orthorhombic BaTiO3 (barium metatitanate) (C222_1, #20) | r2SCAN shifted to the HSE06 gap | n(0) 2.19 | optical permittivity ε_opt 4.79 | real part of the complex refractive index at 589 nm 2.26 | Δn (long-wavelength limit) 0.062 | 589 nm birefringence 0.074 | ν_d 22; vs measured: BaTiO3 (P4mm): electronic permittivity 5.76 (square of refractive index), size of the birefringence 0.056 (single crystal, at 546 nm, 298 K); BaTiO3 (perovskite): refractive index 2.4 (optical)
monoclinic BaO8P2Pu (C2/m, #12) | r2SCAN shifted to the HSE06 gap | n(0) 1.71 | optical permittivity ε_opt 2.94 | real part of the complex refractive index at 589 nm 1.74 | Δn (long-wavelength limit) 0.058 | 589 nm birefringence 0.061 | ν_d 37
Cu2NiO2 (C2/c) | r2SCAN shifted to the HSE06 gap | n(0) 2.59 | optical permittivity ε_opt 6.71 | real part of the complex refractive index at 589 nm 3.21 | Δn (long-wavelength limit) 0.154 | 589 nm birefringence 0.994 | direct optical absorption onset E_onset at 1 μm⁻¹ 2.02 eV
monoclinic C16H14N2O (P2_1/m, #11) | r2SCAN+rVV10 shifted to the HSE06 gap | n(0) 1.82 | optical permittivity ε_opt 3.31 | real part of the complex refractive index at 589 nm 1.90 | Δn (long-wavelength limit) 0.257 | 589 nm birefringence 0.312 | direct optical absorption onset E_onset at 1 μm⁻¹ 2.42 eV
tetragonal BaCoCuLaO5 (P4mm, #99) | r2SCAN+U shifted to the HSE06 gap | n(0) 2.36 | optical permittivity ε_opt 5.58 | real part of the complex refractive index at 589 nm 2.61 | Δn (long-wavelength limit) 0.125 | 589 nm birefringence 0.271 | direct optical absorption onset E_onset at 1 μm⁻¹ 2.75 eV
tetragonal cadmium diphosphide | r2SCAN shifted to the HSE06 gap | n(0) 2.91 | optical permittivity ε_opt 8.45 | real part of the complex refractive index at 589 nm 3.29 | Δn (long-wavelength limit) 0.059 | 589 nm birefringence 0.098 | direct optical absorption onset E_onset at 1 μm⁻¹ 2.45 eV; vs measured: refractive index 3.281 (single crystal, at 632.8 nm, along c, 293 K); CdP2 (tetragonal): electronic permittivity 8.1 (single crystal, in the basal plane, 300 K, infrared reflectivity oscillator fit)
orthorhombic Bi2MoO8Pa (Cmmm, #65) | r2SCAN shifted to the HSE06 gap | n(0) 2.41 | optical permittivity ε_opt 5.79 | real part of the complex refractive index at 589 nm 2.64 | Δn (long-wavelength limit) 0.227 | 589 nm birefringence 0.224 | direct optical absorption onset E_onset at 1 μm⁻¹ 2.30 eV
tetragonal O5ReY2 (I4/m, #87) | r2SCAN shifted to the HSE06 gap | n(0) 2.33 | optical permittivity ε_opt 5.42 | real part of the complex refractive index at 589 nm 2.54 | Δn (long-wavelength limit) 0.214 | 589 nm birefringence 0.188 | direct optical absorption onset E_onset at 1 μm⁻¹ 2.10 eV
C13H12BF2N3 (P-1) | r2SCAN+rVV10 shifted to the HSE06 gap | n(0) 1.90 | optical permittivity ε_opt 3.61 | real part of the complex refractive index at 589 nm 2.11 | Δn (long-wavelength limit) 0.727 | 589 nm birefringence 1.141 | direct optical absorption onset E_onset at 1 μm⁻¹ 2.68 eV
monoclinic Ti2O3 (dititanium trioxide) (Cm, #8) | r2SCAN+U shifted to the HSE06 gap | n(0) 2.28 | optical permittivity ε_opt 5.20 | real part of the complex refractive index at 589 nm 2.54 | Δn (long-wavelength limit) 0.173 | 589 nm birefringence 0.212 | direct optical absorption onset E_onset at 1 μm⁻¹ 1.98 eV; vs measured: Ti2O3 (R-3c): electronic permittivity 31.2 (in the basal plane, IR reflectance oscillator fit)
tetragonal At4TeTl2 (I4/mmm, #139) | r2SCAN shifted to the HSE06 gap + SOC | n(0) 3.15 | optical permittivity ε_opt 9.92 | real part of the complex refractive index at 589 nm 3.96 | Δn (long-wavelength limit) 0.964 | 589 nm birefringence 1.609 | direct optical absorption onset E_onset at 1 μm⁻¹ 1.42 eV
orthorhombic ordered Hg0.5Zn0.5Se (Pmn2_1, #31) | r2SCAN+rVV10 shifted to the HSE06 gap | n(0) 2.81 | optical permittivity ε_opt 7.90 | real part of the complex refractive index at 589 nm 2.92 | Δn (long-wavelength limit) 0.099 | 589 nm birefringence 0.165 | direct optical absorption onset E_onset at 1 μm⁻¹ 0.94 eV
orthorhombic CuEuLuS3 (Cmcm, #63) | r2SCAN shifted to the HSE06 gap | n(0) 2.62 | optical permittivity ε_opt 6.84 | real part of the complex refractive index at 589 nm 2.53 | Δn (long-wavelength limit) 0.172 | 589 nm birefringence 0.026 | direct optical absorption onset E_onset at 1 μm⁻¹ 1.59 eV
SrTi2F10 (C2/c) | r2SCAN shifted to the HSE06 gap | n(0) 1.62 | optical permittivity ε_opt 2.61 | real part of the complex refractive index at 589 nm 1.64 | Δn (long-wavelength limit) 0.035 | 589 nm birefringence 0.038 | ν_d 46
orthorhombic Cl3Hg2KO3S (Cmc2_1, #36) | r2SCAN+rVV10 shifted to the HSE06 gap | n(0) 1.90 | optical permittivity ε_opt 3.59 | real part of the complex refractive index at 589 nm 1.95 | Δn (long-wavelength limit) 0.206 | 589 nm birefringence 0.248 | ν_d 24
monoclinic NaBrO2 (sodium bromite) (P2_1/c, #14) | r2SCAN shifted to the HSE06 gap | n(0) 1.79 | optical permittivity ε_opt 3.19 | real part of the complex refractive index at 589 nm 1.84 | Δn (long-wavelength limit) 0.281 | 589 nm birefringence 0.326 | ν_d 21
trigonal I6LiRbTe (P312, #149) | r2SCAN shifted to the HSE06 gap + SOC | n(0) 2.43 | optical permittivity ε_opt 5.92 | real part of the complex refractive index at 589 nm 3.24 | Δn (long-wavelength limit) 0.098 | 589 nm birefringence 0.451 | direct optical absorption onset E_onset at 1 μm⁻¹ 2.11 eV
trigonal Ag2CaS2 (P-3m1, #164) | r2SCAN shifted to the HSE06 gap | n(0) 2.48 | optical permittivity ε_opt 6.17 | real part of the complex refractive index at 589 nm 2.77 | Δn (long-wavelength limit) 0.084 | 589 nm birefringence 0.307 | direct optical absorption onset E_onset at 1 μm⁻¹ 1.92 eV
triclinic BiMg3Sb (P-1, #2) | r2SCAN+rVV10 shifted to the HSE06 gap | n(0) 3.08 | optical permittivity ε_opt 9.48 | real part of the complex refractive index at 589 nm 3.75 | Δn (long-wavelength limit) 0.069 | 589 nm birefringence 0.238 | direct optical absorption onset E_onset at 1 μm⁻¹ 1.72 eV
rhombohedral ClSSrTl (R3m, #160) | r2SCAN+rVV10 shifted to the HSE06 gap | n(0) 2.13 | optical permittivity ε_opt 4.53 | real part of the complex refractive index at 589 nm 2.23 | Δn (long-wavelength limit) 0.011 | 589 nm birefringence 0.019 | ν_d 15
orthorhombic AsCeFO4 (Pnma, #62) | r2SCAN shifted to the HSE06 gap | n(0) 1.94 | optical permittivity ε_opt 3.78 | real part of the complex refractive index at 589 nm 2.04 | Δn (long-wavelength limit) 0.103 | 589 nm birefringence 0.131 | ν_d 11
tetragonal FrKS (P4/nmm, #129) | r2SCAN+rVV10 shifted to the HSE06 gap | n(0) 1.94 | optical permittivity ε_opt 3.75 | real part of the complex refractive index at 589 nm 2.02 | Δn (long-wavelength limit) 0.050 | 589 nm birefringence 0.059 | ν_d 14
monoclinic Br3Hg3Sb (Pm, #6) | r2SCAN+rVV10 shifted to the HSE06 gap | n(0) 2.72 | optical permittivity ε_opt 7.38 | real part of the complex refractive index at 589 nm 2.80 | Δn (long-wavelength limit) 0.509 | 589 nm birefringence 0.538 | direct optical absorption onset E_onset at 1 μm⁻¹ 1.14 eV
C4H10Cl4O2W (Cc) | r2SCAN+rVV10 shifted to the HSE06 gap | n(0) 1.76 | optical permittivity ε_opt 3.09 | real part of the complex refractive index at 589 nm 1.70 | Δn (long-wavelength limit) 0.069 | 589 nm birefringence 0.061 | direct optical absorption onset E_onset at 1 μm⁻¹ 1.60 eV
monoclinic CaAl4O7 (monocalcium dialuminate) (C2/c, #15) | r2SCAN shifted to the HSE06 gap | n(0) 1.61 | optical permittivity ε_opt 2.58 | real part of the complex refractive index at 589 nm 1.62 | Δn (long-wavelength limit) 0.018 | 589 nm birefringence 0.019 | ν_d 65; vs measured: refractive index 1.64 (single crystal, approximate, 0.4% Nd), size of the birefringence 0.035 (monoclinic, single crystal, at 589 nm)
monoclinic Dy2W3O12 (dysprosium(III) tungstate) (C2/c, #15) | r2SCAN shifted to the HSE06 gap | n(0) 2.03 | optical permittivity ε_opt 4.12 | real part of the complex refractive index at 589 nm 2.07 | Δn (long-wavelength limit) 0.066 | 589 nm birefringence 0.071 | ν_d 35
6R-plumbous iodide (R-3m, #166) | r2SCAN shifted to the HSE06 gap + SOC | n(0) 2.55 | optical permittivity ε_opt 6.52 | real part of the complex refractive index at 589 nm 2.96 | Δn (long-wavelength limit) 0.086 | 589 nm birefringence 0.259 | direct optical absorption onset E_onset at 1 μm⁻¹ 2.12 eV; vs measured: PbI2 (P-3m1): refractive index 2.7, electronic permittivity 7.2 (single crystal, in the basal plane, 300 K, spectroscopic ellipsometry)
ramanite-(Rb) (RbB5O6(OH)4·2H2O) | r2SCAN+rVV10 shifted to the HSE06 gap | n(0) 1.46 | optical permittivity ε_opt 2.14 | real part of the complex refractive index at 589 nm 1.47 | Δn (long-wavelength limit) 0.045 | 589 nm birefringence 0.047 | ν_d 87
tetragonal Cl4PbSr (I4_1/amd, #141) | r2SCAN shifted to the HSE06 gap + SOC | n(0) 1.93 | optical permittivity ε_opt 3.74 | real part of the complex refractive index at 589 nm 1.99 | Δn (long-wavelength limit) 0.003 | 589 nm birefringence 0.005 | ν_d 22
CaSb3F15 (P212121) | r2SCAN shifted to the HSE06 gap | n(0) 1.45 | optical permittivity ε_opt 2.11 | real part of the complex refractive index at 589 nm 1.46 | Δn (long-wavelength limit) 0.010 | 589 nm birefringence 0.012 | ν_d 57
monoclinic InKSb (C2/m, #12) | r2SCAN+rVV10 shifted to the HSE06 gap | n(0) 3.24 | optical permittivity ε_opt 10.5 | real part of the complex refractive index at 589 nm 3.98 | Δn (long-wavelength limit) 0.540 | 589 nm birefringence 1.116 | direct optical absorption onset E_onset at 1 μm⁻¹ 0.89 eV
monoclinic Cl6K2LiPu (P2_1/c, #14) | r2SCAN+rVV10 shifted to the HSE06 gap | n(0) 1.64 | optical permittivity ε_opt 2.70 | real part of the complex refractive index at 589 nm 1.66 | Δn (long-wavelength limit) 0.009 | 589 nm birefringence 0.010 | ν_d 53